## alpha-tin
PET-OMAD-S (machine-learned potential) results
mean phonon thermal conductivity κph at a temperature of 300 K: 11.12 W/m·K
mean phonon thermal conductivity κph at 300 K, excluding phonon-isotope scattering: 11.64 W/m·K
measured: Sn (I41/amd): thermal conductivity = 0.64 W/(cm K) (293 K)

## GaAl2P2As [P3m1], 1 GPa
PET-OMat-S (machine-learned potential) results
mean phonon thermal conductivity κph at a temperature of 300 K: 38.87 W/m·K
phonon thermal conductivity κph in the plane normal to c at 300 K: 42.62 W/m·K
lattice thermal conductivity in the c direction at 300 K: 31.36 W/m·K
mean phonon thermal conductivity κph at 300 K, excluding phonon-isotope scattering: 39.42 W/m·K

## cubic cadmium telluride, under +1.12% shear between [001] and [110]
PET-MAD-S 1.6+D3(BJ) (machine-learned potential) results
remark: doubtful
mean phonon thermal conductivity κph at a temperature of 300 K: 5.079 W/m·K
mean phonon thermal conductivity κph at 300 K, excluding phonon-isotope scattering: 5.189 W/m·K
measured: unstrained CdTe (F-43m): thermal conductivity = 7.5 W/(m K) (300 K)

## ordered Mg0.5Zn0.5O [P-4m2]
r2SCAN results
mean phonon thermal conductivity κph at a temperature of 300 K: 33.42 W/m·K
phonon thermal conductivity κph in the plane normal to c at 300 K: 38.48 W/m·K
lattice thermal conductivity in the c direction at 300 K: 23.30 W/m·K
mean phonon thermal conductivity κph at 300 K, excluding phonon-isotope scattering: 35.80 W/m·K